Relaxed structures from a DFT study of interstitial W in Sb2S3 (Pnma)

They can include metastable forms and reference structures, such as a clean host or a free molecule. Learned potentials proposed many of the starting structures, and made any amorphous part.

A periodic cell (36 S, 24 Sb and 1 W atoms, charge -1, net moment 3 μB), relaxed in DD-RSH-CAM:
61
Lattice="0 0 -11.2231 0 -11.4668 0 -11.522 0 0" pbc="T T T"
Sb -7.662 -10.181 -11.166
Sb -3.986 -10.22 -11.067
Sb -5.859 -6.473 -10.396
Sb -2.177 -6.875 -10.285
Sb -9.579 -6.791 -10.283
S -5.774 -1.506 -10.301
S -9.622 -1.423 -10.235
S -1.932 -1.428 -10.214
S -9.598 -9.096 -9.546
S -1.991 -9.1 -9.362
S -5.877 -9.699 -9.317
Sb -7.718 -2.578 -9.061
Sb -3.835 -2.563 -9.02
Sb -0.016 -2.534 -8.966
S -11.482 -6.211 -8.651
S -7.648 -6.119 -8.593
S -4.095 -6.13 -8.606
W -5.928 -7.776 -7.948
S -7.637 -0.632 -7.458
S -11.511 -0.516 -7.468
S -3.865 -0.601 -7.435
Sb -11.471 -8.206 -7.095
Sb -8.217 -9.082 -6.815
Sb -3.556 -8.89 -6.822
S -9.583 -3.402 -6.708
S -1.914 -3.414 -6.742
S -5.745 -3.475 -6.63
S -1.988 -7.152 -6.035
S -9.548 -7.131 -5.948
Sb -9.587 -1.134 -5.797
S -5.681 -6.988 -5.692
Sb -1.92 -1.198 -5.721
Sb -5.73 -1.239 -5.603
Sb -7.66 -4.576 -4.952
Sb -3.93 -4.624 -4.984
Sb -0.006 -4.53 -4.925
S -3.931 -9.946 -4.529
S -0.079 -9.802 -4.519
S -7.658 -9.894 -4.424
S -7.671 -2.287 -3.961
S -3.827 -2.282 -3.986
S -0.005 -2.267 -4.023
Sb -5.783 -8.663 -3.24
S -1.867 -5.155 -3.189
S -9.625 -5.115 -3.187
S -5.755 -5.113 -3.181
Sb -9.732 -8.772 -3.122
Sb -1.909 -8.822 -3.122
S -9.73 -10.875 -1.839
S -1.962 -10.883 -1.79
S -5.722 -10.752 -1.745
Sb -1.853 -3.166 -1.688
Sb -9.627 -3.1 -1.697
Sb -5.722 -3.078 -1.685
S -0.091 -7.984 -1.096
S -7.673 -7.964 -0.972
S -3.917 -7.941 -0.758
S -7.691 -4.162 -0.486
S -3.771 -4.215 -0.459
S -11.484 -4.225 -0.393
Sb -0.045 -10.261 -0.171

A periodic cell (36 S, 24 Sb and 1 W atoms, charge +1, net moment 3 μB), relaxed in DD-RSH-CAM:
61
Lattice="0 0 -11.2231 0 -11.4668 0 -11.522 0 0" pbc="T T T"
Sb -3.836 -10.493 -11.021
Sb -9.6 -6.962 -10.501
Sb -5.816 -6.961 -10.438
Sb -1.875 -6.947 -10.441
S -9.599 -1.461 -10.183
S -1.952 -1.538 -10.157
S -5.758 -1.568 -10.137
S -9.66 -9.26 -9.575
S -1.856 -9.195 -9.426
S -5.819 -9.167 -9.335
Sb -3.844 -2.665 -8.873
Sb -7.715 -2.572 -8.888
Sb -11.503 -2.517 -8.873
S -11.499 -6.345 -8.719
S -7.779 -6.332 -8.718
S -3.826 -6.321 -8.702
Sb -3.876 -8.438 -7.404
S -7.684 -0.581 -7.382
S -3.828 -0.63 -7.409
S -11.492 -0.536 -7.378
Sb -7.764 -8.374 -7.268
Sb -11.476 -8.36 -7.237
S -9.584 -3.45 -6.591
S -5.754 -3.453 -6.613
S -1.875 -3.457 -6.62
S -5.79 -7.27 -6.046
S -1.892 -7.204 -6.01
S -9.613 -7.237 -5.922
Sb -9.564 -1.212 -5.618
Sb -5.726 -1.189 -5.649
Sb -1.914 -1.184 -5.634
S -3.741 -10.158 -4.979
Sb -11.483 -4.531 -4.857
Sb -3.808 -4.502 -4.911
Sb -7.657 -4.579 -4.811
S -7.739 -10.044 -4.548
S -0.085 -10.008 -4.5
S -11.498 -2.302 -3.861
S -7.67 -2.315 -3.876
S -3.817 -2.272 -3.922
Sb -1.646 -8.265 -3.705
Sb -6.339 -8.107 -3.696
Sb -9.614 -8.883 -3.462
S -9.575 -5.215 -3.109
S -1.915 -5.165 -3.146
S -5.69 -5.132 -3.13
W -4.061 -9.605 -2.825
S -9.637 -10.903 -1.798
S -5.556 -11.018 -1.697
S -2.243 -10.937 -1.738
Sb -9.569 -3.233 -1.59
Sb -5.717 -3.185 -1.499
Sb -1.887 -3.215 -1.515
S -0.086 -8.023 -1.034
S -7.652 -8.068 -0.933
S -3.896 -8.17 -0.839
S -11.491 -4.327 -0.318
S -7.639 -4.325 -0.326
S -3.805 -4.345 -0.317
Sb -0.095 -10.295 -0.15
Sb -7.809 -10.346 -0.082

A periodic cell (36 S and 24 Sb atoms), relaxed in HSE06:
60
Lattice="0 0 -11.2231 0 -11.4668 0 -11.522 0 0" pbc="T T T"
Sb -7.715 -10.25 -11.182
Sb -9.577 -6.91 -10.465
Sb -5.742 -6.915 -10.469
Sb -1.899 -6.94 -10.486
S -1.937 -1.462 -10.17
S -5.772 -1.454 -10.141
S -9.62 -1.45 -10.145
S -9.584 -9.163 -9.499
S -5.767 -9.165 -9.501
S -1.904 -9.142 -9.456
Sb -7.697 -2.524 -8.879
Sb -3.855 -2.531 -8.908
Sb -0.017 -2.524 -8.914
S -11.488 -6.271 -8.734
S -7.669 -6.261 -8.73
S -3.847 -6.275 -8.737
S -7.683 -0.551 -7.353
S -3.82 -0.561 -7.363
S -0.013 -0.554 -7.368
Sb -11.5 -8.247 -7.212
Sb -7.659 -8.24 -7.182
Sb -3.816 -8.247 -7.214
S -9.605 -3.434 -6.608
S -5.747 -3.434 -6.611
S -1.91 -3.45 -6.587
S -1.893 -7.185 -5.951
S -9.57 -7.188 -5.925
S -5.74 -7.196 -5.919
Sb -1.895 -1.187 -5.659
Sb -9.571 -1.205 -5.618
Sb -5.731 -1.208 -5.614
Sb -7.716 -4.558 -4.856
Sb -3.869 -4.552 -4.86
Sb -0.026 -4.541 -4.868
S -3.853 -10.029 -4.551
S -0.016 -10.031 -4.552
S -7.698 -10.05 -4.518
S -11.511 -2.315 -3.875
S -7.681 -2.296 -3.904
S -3.857 -2.312 -3.882
Sb -9.617 -8.967 -3.289
Sb -5.773 -8.974 -3.282
Sb -1.933 -8.962 -3.301
S -9.58 -5.186 -3.122
S -5.777 -5.181 -3.127
S -1.921 -5.187 -3.129
S -1.923 -10.935 -1.755
S -9.631 -10.927 -1.732
S -5.743 -10.938 -1.732
Sb -9.579 -3.219 -1.584
Sb -5.741 -3.221 -1.579
Sb -1.897 -3.213 -1.602
S -7.678 -8.043 -0.993
S -3.826 -8.039 -0.986
S -0.01 -8.037 -0.982
S -11.497 -4.286 -0.34
S -7.659 -4.289 -0.319
S -3.822 -4.286 -0.338
Sb -3.873 -10.289 -0.034
Sb -0.024 -10.291 -0.033

A periodic cell (36 S, 24 Sb and 1 W atoms, charge -2), relaxed in r2SCAN+rVV10 with forces of up to 0.11 eV/Å left:
61
Lattice="0 0 -11.2231 0 -11.4668 0 -11.522 0 0" pbc="T T T"
Sb -7.737 -10.296 -11.218
Sb -5.655 -6.922 -10.461
Sb -9.617 -6.917 -10.358
Sb -1.86 -6.778 -10.344
S -9.56 -1.48 -10.173
S -5.891 -1.497 -10.25
S -1.786 -9.346 -9.878
S -2.037 -1.144 -9.81
S -5.786 -9.259 -9.658
S -9.61 -9.27 -9.606
Sb -7.744 -2.558 -8.865
Sb -4.026 -2.563 -8.921
S -3.76 -6.46 -8.753
S -7.649 -6.303 -8.76
Sb -11.483 -2.557 -8.818
S -0.007 -6.345 -8.711
W -2.15 -10.782 -8.032
S -4.241 -0.267 -7.728
S -11.413 -0.285 -7.59
S -7.691 -0.544 -7.296
Sb -7.667 -8.23 -6.957
Sb -0.39 -8.843 -6.855
Sb -3.688 -8.805 -6.847
S -9.736 -3.289 -6.705
S -5.684 -3.316 -6.629
S -1.824 -3.249 -6.644
S -1.984 -7.201 -5.87
S -9.466 -6.975 -5.854
Sb -1.614 -0.795 -5.784
S -6.029 -6.92 -5.664
Sb -9.392 -1.18 -5.395
Sb -5.828 -1.15 -5.439
Sb -0.123 -4.461 -5.021
Sb -7.808 -5.164 -4.926
Sb -3.949 -4.436 -4.871
S -7.647 -9.949 -4.65
S -3.85 -10.031 -4.518
S -0.024 -9.962 -4.528
S -7.643 -2.146 -3.905
S -3.825 -2.211 -3.849
S -11.301 -2.436 -3.667
Sb -5.801 -8.871 -3.244
Sb -9.535 -8.816 -3.168
Sb -1.927 -8.825 -3.196
S -5.704 -5.163 -3.101
S -1.924 -5.142 -3.15
S -9.515 -5.441 -3.012
S -9.549 -11.008 -1.979
S -1.934 -11.024 -1.953
S -5.786 -11.009 -1.911
Sb -9.506 -3.34 -1.66
Sb -1.828 -3.122 -1.748
Sb -5.74 -3.166 -1.515
S -11.468 -8.149 -1.23
S -7.7 -8.1 -1.143
S -3.844 -8.106 -1.143
Sb -11.504 -10.44 -0.268
S -7.529 -4.397 -0.255
S -11.496 -4.189 -0.335
S -3.742 -4.128 -0.302
Sb -3.951 -10.403 -0.217

A periodic cell (36 S and 24 Sb atoms), relaxed in DD-RSH-CAM:
60
Lattice="0 0 -11.2231 0 -11.4668 0 -11.522 0 0" pbc="T T T"
Sb -7.711 -10.263 -11.191
Sb -9.579 -6.916 -10.469
Sb -5.744 -6.919 -10.472
Sb -1.903 -6.941 -10.485
S -1.937 -1.462 -10.171
S -9.621 -1.453 -10.147
S -5.772 -1.457 -10.145
S -9.586 -9.17 -9.497
S -5.766 -9.17 -9.499
S -1.907 -9.154 -9.461
Sb -7.696 -2.53 -8.881
Sb -3.855 -2.537 -8.909
Sb -0.017 -2.532 -8.91
S -11.492 -6.274 -8.736
S -7.67 -6.264 -8.731
S -3.843 -6.277 -8.734
S -7.682 -0.552 -7.354
S -3.823 -0.563 -7.364
S -0.012 -0.557 -7.367
Sb -11.499 -8.253 -7.21
Sb -3.814 -8.254 -7.209
Sb -7.658 -8.247 -7.184
S -1.91 -3.456 -6.589
S -9.603 -3.439 -6.608
S -5.746 -3.44 -6.609
S -9.571 -7.19 -5.922
S -5.739 -7.196 -5.918
S -1.892 -7.183 -5.944
Sb -1.898 -1.192 -5.652
Sb -9.573 -1.206 -5.617
Sb -5.735 -1.206 -5.616
Sb -7.703 -4.558 -4.858
Sb -3.856 -4.555 -4.86
Sb -0.013 -4.547 -4.866
S -3.857 -10.037 -4.552
S -0.018 -10.037 -4.555
S -7.699 -10.051 -4.527
S -11.51 -2.315 -3.874
S -7.68 -2.299 -3.9
S -3.853 -2.312 -3.881
Sb -9.618 -8.97 -3.291
Sb -5.775 -8.974 -3.283
Sb -1.935 -8.965 -3.299
S -9.579 -5.19 -3.12
S -5.772 -5.185 -3.126
S -1.916 -5.192 -3.126
S -1.923 -10.942 -1.754
S -9.625 -10.935 -1.736
S -5.748 -10.944 -1.735
Sb -9.577 -3.218 -1.581
Sb -5.739 -3.221 -1.578
Sb -1.895 -3.213 -1.597
S -7.679 -8.045 -0.994
S -3.829 -8.041 -0.991
S -0.008 -8.039 -0.986
S -11.495 -4.291 -0.335
S -7.657 -4.294 -0.316
S -3.819 -4.29 -0.333
Sb -3.869 -10.293 -0.032
Sb -0.021 -10.294 -0.028

A periodic cell (36 S, 24 Sb and 1 W atoms, charge -1, atomic moments summing to 0.7 μB), relaxed in r2SCAN+rVV10:
61
Lattice="0 0 -11.2231 0 -11.4668 0 -11.522 0 0" pbc="T T T"
Sb -7.708 -10.156 -11.184
Sb -1.956 -6.557 -10.379
Sb -9.798 -6.83 -10.307
Sb -5.665 -6.797 -10.287
S -1.962 -1.557 -10.258
S -9.661 -1.414 -10.217
S -5.799 -1.412 -10.217
S -5.868 -9.123 -9.552
S -9.516 -9.115 -9.491
S -1.96 -9.798 -9.188
Sb -0.015 -2.662 -9.032
Sb -3.917 -2.646 -9.039
Sb -7.723 -2.533 -8.958
S -3.739 -6.221 -8.565
S -0.191 -6.2 -8.564
S -7.665 -6.148 -8.624
W -1.948 -7.944 -7.967
S -3.836 -0.638 -7.462
S -0.06 -0.647 -7.469
S -7.714 -0.467 -7.48
Sb -7.668 -8.153 -7.099
Sb -11.073 -9.114 -6.878
Sb -4.309 -9.097 -6.841
S -9.614 -3.406 -6.697
S -5.796 -3.403 -6.697
S -1.936 -3.489 -6.621
S -9.687 -7.167 -5.976
S -5.665 -7.151 -5.933
Sb -9.637 -1.123 -5.753
S -1.934 -6.951 -5.718
Sb -5.788 -1.131 -5.743
Sb -1.95 -1.209 -5.645
Sb -3.848 -4.561 -4.907
Sb -7.709 -4.533 -4.91
Sb -0.044 -4.547 -4.905
S -0.156 -9.904 -4.573
S -3.746 -9.887 -4.512
S -7.736 -9.864 -4.422
S -7.705 -2.245 -3.987
S -3.886 -2.236 -3.93
S -0.007 -2.232 -3.924
Sb -1.938 -8.335 -3.645
Sb -9.609 -8.771 -3.132
Sb -5.867 -8.74 -3.122
S -9.571 -5.137 -3.129
S -5.813 -5.14 -3.128
S -1.945 -5.082 -3.131
S -9.722 -10.882 -1.809
S -5.722 -10.872 -1.832
S -1.927 -10.794 -1.812
Sb -9.556 -3.104 -1.633
Sb -5.811 -3.1 -1.647
Sb -1.922 -3.017 -1.615
S -7.733 -7.981 -1.184
S -3.833 -7.905 -0.884
S -0.055 -7.913 -0.8
S -11.485 -4.205 -0.434
S -3.873 -4.187 -0.421
S -7.679 -4.233 -0.338
Sb -3.803 -10.254 -0.158
Sb -0.114 -10.299 -0.122
